First-principles data

With PBEsol, we obtain for the (0001) face of Cr1 Ru3 (space group P63/mmc, #194) (10.6 Å film) a net spin moment of 0.14 Bohr magnetons per atom.
With PBEsol, we obtain for Cs1 S2 Tm1 (space group R-3m, #166) a net spin moment of 0.50 Bohr magnetons per atom.
Calculations on Cu6 Fe1 Pd5 (space group Immm, #71) with GAM yield a net spin moment of 0.33 Bohr magnetons per atom.
Calculations on the (001) face of Cu1 O4 W1 (space group P21/c, #14) (7.9 Å film) with PBEsol (remark: not the ground state) yield a net spin moment of 0.16 Bohr magnetons per atom.
With MGGAC, we obtain for Sb1 U1 (space group Pm-3m, #221) a net spin moment of 1.50 Bohr magnetons per atom.
With LDA+U, we obtain for MnSb2O6 (space group P-31m) a net spin moment of 0.56 Bohr magnetons per atom. When it is measured, the saturation moment per atom is 0.5444 μB (powder, in a saturating field, 2.4 K, pulsed-field magnetisation up to 25 T).
Calculations on Ti4Zr2CoRh5 (space group I4/mmm) with HSE06 yield a net spin moment of 0.07 Bohr magnetons per atom.
With PBEsol, we obtain for the (100) surface of Cu2Ru3O8 (space group C2/m) (9.4 Å film) a net spin moment of 0.09 Bohr magnetons per atom.
With GAM, we obtain for Cl4 K1 O1 Os1 (space group P-1, #2) a net spin moment of 0.14 Bohr magnetons per atom.
Calculations on CeOBiS2 (space group P4/nmm) with optPBE-vdW yield a net spin moment of 0.14 Bohr magnetons per atom.
With HSE06, we obtain for the (100) face of Al3 Co1 Ni3 (space group Imm2, #44) (5.3 Å film) (remark: doubtful: the cells may be in different spin or electronic states, so their differences needn't come from the stated change) a net spin moment of 0.38 Bohr magnetons per atom.
Calculations on the (11-20) face of Co3 Cu3 Pt1 (space group R3m, #160) (6.4 Å film) with AM05 yield a net spin moment of 0.79 Bohr magnetons per atom.
With r²SCAN, we obtain for Fe1 Mn2 Ni2 Pd1 (space group P4mm, #99) a net spin moment of 2.14 Bohr magnetons per atom.
Calculations on the (0001) surface of Tb2O3 (space group P-3m1) (5.8 Å film) with r²SCAN yield a net spin moment of 2.40 Bohr magnetons per atom.
With PBEsol, we obtain for Ca1 La2 O4 Rh1 S2 (space group P-1, #2) a net spin moment of 0.07 Bohr magnetons per atom.
Calculations on Co3 Fe1 Mn1 Pd3 (space group C2/m, #12) with r²SCAN yield a net spin moment of 1.75 Bohr magnetons per atom.
With HISS, we obtain for the (10-10) face of Mn1 Sn2 Y6 (space group P-62m, #189) (7.0 Å film) a net spin moment of 0.04 Bohr magnetons per atom.
With r²SCAN, we obtain for a slab model of the (101) surface of Pt1 Ti4 Zn1 (about 9 Å thick, with Mn for the outermost Ti) (remark: doubtful) a net spin moment of 0.78 Bohr magnetons per atom.
Calculations on the (100) face of Ni1 Rh1 (space group I41/amd, #141) (3.6 Å film) with r²SCAN yield a net spin moment of 1.00 Bohr magnetons per atom.
With PBEsol, we obtain for Al1 Fe3 Sc2 (space group P63/mmc, #194) a net spin moment of 0.54 Bohr magnetons per atom.
With OFR2, we obtain for Cr1 Ni2 Rh1 (space group P4/mmm, #123) a net spin moment of 0.37 Bohr magnetons per atom.
Calculations on the (10-10) face of Co3 Fe1 Sc2 (space group P63/mmc, #194) (4.2 Å film) with r²SCAN yield a net spin moment of 1.06 Bohr magnetons per atom.
With r²SCAN+rVV10, we obtain for the (100) face of Co3 Pd2 Pt1 (space group C2/m, #12) (10.9 Å film) a net spin moment of 1.18 Bohr magnetons per atom.
With HISS, we obtain for Al1 Fe2 (space group I41/amd, #141) a net spin moment of 1.83 Bohr magnetons per atom.